DFT results

With r2SCANh, we obtain for spinel CdIn₂S₄ (on the r2SCAN structure) a calculated Eg (direct) of 2.46 eV. Experiment gives it a smallest direct gap of 2.5 eV (300 K, reflectivity). Calculations on alpha-SnSe (Pnma, No. 62) with RPBE yield a calculated Eg (direct) of 1.21 eV. In experiments on it, the smallest direct gap is 1.07 eV (orthorhombic (GeS-type, Pnma), single crystal, 20 K, photoreflectance). Calculations on Na2CdGe2Se6 (Cc) (on the r2SCAN+rVV10 structure) with G0W0@r2SCAN yield a calculated Eg (direct) of 3.00 eV. With CAM-B3LYP, we obtain for trigonal Ca1 P2 Zn2 (P3̄m1, No. 164) (on the r2SCAN structure) a calculated Eg (direct) of 4.33 eV. With HISS, we obtain for Y2Mo4O15 (P21/c) (on the r2SCAN structure) a calculated Eg (direct) of 5.56 eV. Calculations on tetragonal Ge2 Na2 Se6 Zn1 (I4/mcm, No. 140) with revPBE+D3 yield a calculated Eg (direct) of 1.22 eV. Calculations on tetragonal spinel Mn₃O₄ (on the r2SCAN+U structure) with G0W0@r2SCAN yield a calculated Eg (direct) of 2.26 eV. Calculations on dysprosium gallium garnet (Dy₃Ga₅O₁₂) with PBE0 (remark: 4f levels left out) yield a calculated Eg (direct) of 6.01 eV. Calculations on green phase BaSm₂CuO₅ with PBE0 (remark: 4f levels left out) yield a calculated Eg (direct) of 4.53 eV. Calculations on Cs2Hg3S4 (Ibam) (on the r2SCAN+rVV10 structure) with DD-r2SCANH with spin-orbit coupling yield a calculated Eg (direct) of 3.51 eV. As measured, it has a band gap of 2.81 eV (direct). Calculations on Tl3VS4 (I-43m) (on the r2SCAN+rVV10 structure) with an optimally tuned hybrid with spin-orbit coupling yield a calculated Eg (direct) of 2.76 eV. Measurements on it find a band gap of 1.76 eV (cubic, photoconductivity). Calculations on monoclinic Ag2 I4 Mo1 O14 (C2/c, No. 15) (on the r2SCAN structure) with mTASK yield a calculated Eg (direct) of 2.50 eV.